[M06-SX] orthorhombic Ca₃SiO [Imma, no. 74], Cd dopant on a Ca site (11-fold site), 16.7% Cd doping: calculated largest energy gap near the Fermi level = 0.484 eV, calculated E_LUMO − E_HOMO = 0.484 eV [expt.: undoped Ca3SiO (Imma): band gap 0.87 eV (powder, diffuse reflectance)]
[r2SCAN+D3(BJ)-ATM] trigonal SrBeSbH [P3m1, no. 156], (112̄0) facet, d_slab = 8.4 Å: EA = 2.97 eV
[DFT (LDA)] monoclinic Rh₄NiZn [C2/m, no. 12], (0 1 0) facet, d_slab = 15.7 Å: E_vac − E_F = 4.50 eV
[optB88-vdW] tetragonal Hf₅TaFe₄ [P4/mmm, no. 123], (1 1 0) facet, d_slab = 8.8 Å: E_vac − E_F = 3.87 eV
[PET-OMat-S (machine-learned potential)] hexagonal Mn3Ge [P63/mmc], Ir substituting for Ge, 1 in 6: substitutional energy = -0.08 eV
[HSE06+D3] monoclinic AsSeBr [P2₁/m, no. 11]: lattice parameter a = 6.482 Å, b = 3.780 Å, c = 6.666 Å, crystallographic density D_x = 4.755 g/cm³, mean nearest-neighbour distance = 2.568 Å, avg. distance from Se to its 3 NNs = 2.552 Å
[HLE16] Al4CO4 [Cmc21], P substituting for C, 1 in 6: calculated largest energy gap near the Fermi level = 4.949 eV, calculated E_LUMO − E_HOMO = 0.000 eV
[DFT-HSE06] rhombohedral Na₃LaCl₆ [R3̄, no. 148], (112̄0) facet, d_slab = 7.0 Å: calculated E_g = 6.24 eV
[DFT-HSE06] trigonal cesium nonachlorodibismuthate [P321, no. 150], (101̄1) facet, d_slab = 10.8 Å: calculated E_g = 3.98 eV [expt.: Cs3Bi2Cl9 (Pnma): optical gap 3.28 eV (the energy of the exciton peak, at room temperature, by spectroscopic ellipsometry, on a single crystal)]
[r2SCAN+D3(BJ)-ATM] trigonal Hf₂TaSSe₅ [P3m1, no. 156], neutral missing Se atom (site 5 of 5), 36-atom supercell: density of states within about 0.4 eV of the Fermi energy = 0.358 states/eV per atom
[DFT-PBEsol] monoclinic Ba₂SrIn₂As₄ [C2/m, no. 12], (0 1 0) facet, d_slab = 6.5 Å: ionisation energy = 3.30 eV
[DFT-r2SCAN] orthorhombic Ba₅NbN₄F₂ [Amm2, no. 38], P dopant on a N site (4-fold site), substituted fraction x = 1/16: lattice parameter a = 8.003 Å, b = 10.51 Å, c = 6.430 Å, ⟨d_NN⟩ at the dopant site = 2.477 Å, relative variation of the volume per atom = 3.161 %
[DFT-PBEsol] orthorhombic Cd₅SSe₄ [Immm, no. 71]: calculated E_g = 0.00 eV
[DFT-PBEsol] tetragonal Ca₂Ir₃ZnGa₄ [P4̄m2, no. 115]: lattice parameter a = 4.049 Å, c = 10.90 Å
[PET-MAD-S 1.6 (machine-learned potential)] SnGe3 [R3m]: average volume per atom = 26.1 A^3/atom
[optPBE-vdW] cubic Mo₃Ir [Pm3̄n, no. 223], Pd dopant on a Mo site, substituted fraction x = 1/24: substitutional energy = 0.18 eV